compound & space group & case & theory & remark & result & observed \\
\hline
CaSnN2 & P4/nmm & - & TASK & - & computed minimum direct band gap 2.353 eV & CaSnN2 (R-3m): band gap 2.3 eV (UV-vis diffuse reflectance) \\
Li4ZnN2 & R-3m & - & r2SCAN & - & computed minimum direct band gap 2.406 eV & - \\
ordered Mg0.6Zn0.4Se0.4Te0.6 & Imm2 & on the lattice of Cd3Zn2Se2Te3 & HSE06 & - & computed minimum direct band gap 2.419 eV & - \\
BeAg2TiSe4 & I-42m & - & HSE06 & - & computed minimum direct band gap 1.927 eV & - \\
ordered HfSi0.5Ge0.5O4 & I-4m2 & - & rVV10 & - & computed minimum direct band gap 4.385 eV & - \\
CaCd2Zn2Te5 & R3m & - & optB86b-vdW & - & computed minimum direct band gap 0.626 eV & - \\
ordered Ge0.7Si0.3 & R3m & +2.4% biaxial strain in the (11-20) plane, other dimensions held & GFN1-xTB (tight binding) & - & computed minimum direct band gap 0.279 eV & - \\
HgGa2Se4 & P-42m & - & evGW0@r2SCAN & - & computed minimum direct band gap 1.750 eV & HgGa2Se4 (thiogallate, I-4): smallest direct gap 1.95 eV (300 K, optical) \\
CuGaS2 & Cc & - & rSCAN & - & computed minimum direct band gap 1.244 eV & CuGaS2 (chalcopyrite, I-42d): band gap 2.4 eV (300 K) \\
MgCu2GeTe4 & I-42m & +3% biaxial strain in the (001) plane & r2SCAN & - & computed minimum direct band gap 0.274 eV & - \\
Sc2CF2 MXene & P-3m1 & on the lattice of In2CF2 & HISS+SOC & - & computed minimum direct band gap 3.107 eV & - \\
CuAu-ordered CuInS2 & P-4m2 & - & LC-ωPBE & - & computed minimum direct band gap 6.210 eV & CuInS2 (chalcopyrite, I-42d): band gap 1.5 eV \\
PNO2Br6 & C2/m & - & LDA & - & computed minimum direct band gap 0.366 eV & - \\
Ca2OS & R-3m & - & HSE06 & - & computed minimum direct band gap 4.182 eV & - \\
C6H4ClNO2 & P1 & at 2 GPa & LDA & - & computed minimum direct band gap 3.127 eV & - \\
Cs2PdSe2 & Immm & - & PBEsol & - & computed minimum direct band gap 1.296 eV & - \\
BaMg2Bi2O8 & R-3 & - & DD-RSH-CAM+SOC & - & computed minimum direct band gap 3.805 eV & - \\
ordered In0.25Ga0.5Al0.25As & Pmm2 & +1.6% biaxial strain in the (001) plane, other dimensions held & LDA & doubtful: the gap is so narrow that the bands may be crossed or inverted & computed minimum direct band gap 0.039 eV & - \\
ordered BaSe0.5Te0.5 & P4/mmm & - & r2SCAN0 & - & computed minimum direct band gap 3.385 eV; ΔE relative to R-3m 26.84 meV/atom & - \\
InGaZnO4 & R3m & -0.75% uniaxial strain along [1-100] & DD-r2SCANH+SOC & - & computed minimum direct band gap 4.003 eV & unstrained InGaZnO4 (R-3m): band gap 3.5 eV (single crystal) \\
ordered AgIn0.5Ga0.5Te2 & I-4 & - & HSE06 & - & computed minimum direct band gap 1.081 eV & AgIn0.5Ga0.5Te2 (alloy, I-42d): band gap 1.14 eV (film, optical absorption) \\
Sn6SiO8 & F-43m & +1.12% shear strain between [110] and [001] & PBEsol & - & computed minimum direct band gap 1.585 eV & - \\
HgGeS & P3m1 & - & r2SCAN+rVV10 & - & computed minimum direct band gap 1.523 eV & - \\
PdP2O6 & Pmna & +3% uniaxial strain along [100] & optB88-vdW & - & computed minimum direct band gap 1.798 eV & - \\